Cd4BeSeTe4 [R3m, #160] by DFT-r2SCAN → hole effective mass (harmonic mean over directions) 0.250 m₀
CsH (cesium hydride) [P63/mmc, #194] by DFT-PBEsol → average volume per atom 29.5 Å^3/atom [lab value: CsH (Fm-3m): volume 32.40 Å³/atom (diffraction)]
CsYHgBr6 [P312, #149], at 1 GPa by DFT-r2SCAN (remark: without LO-TO splitting) → highest phonon wavenumber at q = 0 (without LO–TO splitting) 202 1/cm
V (vanadium) [Pm-3n, #223] by BEEF-vdW → average volume per atom 13.7 Å^3/atom [lab value: V (Im-3m): volume 13.94 Å³/atom (diffraction)]
Ag2AuTlTiSe4 [P-42m, #111] by DFT-PBEsol → stiffness matrix element C44 2.83 GPa
SnSi5C6 [Pmm2] by DFT-PBEsol → formation energy from the elements -0.05 eV per atom
Al3PAs2 [Imm2], +3% biaxial strain in the (001) plane, other dimensions held by TASK → calculated bandgap energy 2.36 eV
Be3CdSe2Te2 [C2, #5] by HISS → calculated bandgap energy 3.26 eV